Calculated properties

[DFT (PBEsol)] Ti2NbVO8 (Cm), biaxially strained by -1% in the (001) plane: highest spin magnetic moment among all atomic sites = 1.306 μ_B, strain energy = 2.843 meV/atom, direction-averaged in-plane stress σ_ip (positive for tension) = -3.406 GPa
[DFT (PBE)] antifluorite dimagnesium stannide, under +3% shear between [001] and [110]: average distance from each atom to its closest neighbor = 2.924 angstrom, shortest Mg–neighbor distance in the first coordination shell = 2.924 angstrom, longest center-to-vertex distance in the Mg coordination polyhedron = 2.976 angstrom
[DFT (PBE)] alpha-titanium, biaxially strained by -2.4% in the (0001) plane: perpendicular strain ε_⊥ along the (0001) normal = 1.924 %
[SCAN] rock-salt HfN (Fm-3m): cell volume per atom = 11.4 Å³/atom; vs experiment: volume = 11.53 Å³/atom (diffraction)
[rev-vdW-DF2] CuSbH4 (Cmmm): cell volume per atom = 10.7 Å³/atom
[DFT (PBEsol)] In3AlN4 (P3m1): VRH shear modulus G = 61.12 GPa, VRH Young's modulus = 161.2 GPa, elastic constant C11 = 229.6 GPa, elastic constant C12 = 107.3 GPa, elastic constant C13 = 96.30 GPa
[DFT (LDA)] SnPtS4 (C2/m), -1.5% biaxial strain in the (001) plane: effective mass of electrons = 0.37 m_0
[PET-OMat-S (machine-learned potential)] LiFe6Ge4 (R-3m), (0001)-plane biaxial strain: +1.5%, cell clamped out of plane: strain energy = 5.673 meV/atom, direction-averaged in-plane stress σ_ip (positive for tension) = 4.513 GPa
[DFT (PBE)] CdS (P63mc): directionally averaged hole effective mass (harmonic mean) = 0.307 m_0; vs experiment: CdS (phase not stated): hole mass = 0.8 m_e (weighted average)
[HSE06@PBE] GeSiO4 (Cmmm), (100)-plane biaxial strain: +1%, cell clamped out of plane: theoretical minimum direct band gap = 4.298 eV
[DFT (PBE)] CrMn3O8 (C2/m), -1.6% uniaxial deformation along [001]: cell volume per atom = 9.4 Å³/atom
[DFT (LDA)] LaTe (lanthanum monotelluride) (Pm-3m): heat of formation = -1.53 eV/atom; vs experiment: LaTe (Fm-3m): formation enthalpy = -279.2 kJ/mol, or -1.447 eV/atom (298 K, Knudsen effusion mass spectrometry)